Computed values

When LiV$_{4}$O$_{10}$ (space group Pm) is calculated with r²SCAN+U, the heat of formation is -2.35 eV atom⁻¹.
We ran r2SCAN meta-GGA on MgZn$_{3}$O$_{4}$ (space group R3m) and found that its heat of formation is -1.94 eV atom⁻¹.
When LiCuO (space group I4/mmm) is calculated with HSE06 hybrid DFT, the heat of formation is -1.26 eV atom⁻¹. Experiment gives LiCuO (I4/mmm) a formation enthalpy of -391.9 kJ/mol (powder, 298 K, oxide melt drop solution calorimetry).
We ran r2SCAN meta-GGA on Be$_{2}$GeSiP$_{4}$ (space group I$\bar{4}$) and found that its heat of formation is -0.40 eV atom⁻¹.
We ran r2SCAN meta-GGA on AgScSe$_{2}$ (space group P$\bar{3}$m1) and found that its heat of formation is -1.28 eV atom⁻¹.
We ran r²SCAN+rVV10 on CdAl$_{4}$As$_{4}$Se (space group Cm) and found that its heat of formation is -0.62 eV atom⁻¹.
We ran r2SCAN meta-GGA on elpasolite Rb$_{2}$NaAlF$_{6}$ (space group Fm$\bar{3}$m) and found that its heat of formation is -3.46 eV atom⁻¹.
When MnAs$_{2}$Se$_{4}$ (space group C2/m) is calculated with r²SCAN+rVV10, the heat of formation is -0.34 eV atom⁻¹.